When PbS (Fm-3m) is measured, a = 5.93 Å (powder X-ray diffraction). galena (lead sulfide) was studied in r²SCAN+rVV10, where its lattice constant a equals 5.941 Å. In the lab, PrRu4P12 (Im-3) shows a bulk modulus of 207 GPa (give or take 12, at room temperature, by x-ray diffraction under pressure, on a powder). PrRu4P12 (Im-3) was studied in r²SCAN, where its bulk modulus equals 174 GPa. Within optB88-vdW, Na₇Co₂O₆ (C2/c, No. 15) is found to have a spin moment of Co of 2.35 μB and a spin moment of O of 0.27 μB. Measurements on Ba3Ta2Se9 (P21/c) find a band gap of 1.6 eV (monoclinic Ba3TM2Se9 type, powder, 298 K, UV-vis diffuse reflectance). Ba₃Ta₂Se₉ (P2₁/c, No. 14) was studied in HSE06+D3, where its calculated band gap equals 1.71 eV. Experimentally, TiF3 (R-3c) has a cohesive energy of 5.36 eV per atom (heats of formation). rhombohedral titanium trifluoride was studied in r²SCAN, where its cohesive energy equals 5.46 eV per atom. Within DD-RSH-CAM with spin-orbit coupling, CsBiGeS4 (P21/c) (on the r2SCAN+rVV10 structure) is found to have a calculated least direct gap of 2.90 eV. As measured, CdSiP2 (I-42d) has a formation enthalpy of -108.8 kJ/mol. Within r²SCAN+D3, chalcopyrite cadmium silicon phosphide is found to have a formation energy of -0.29 eV/atom. Measurements on CdSiO3 (P21/c) find a formation enthalpy of -1189 kJ/mol (monoclinic, 298 K). CdSiO₃ (cadmium metasilicate) (P2₁/c, No. 14) was studied in HSEsol, where its formation energy equals -2.29 eV/atom.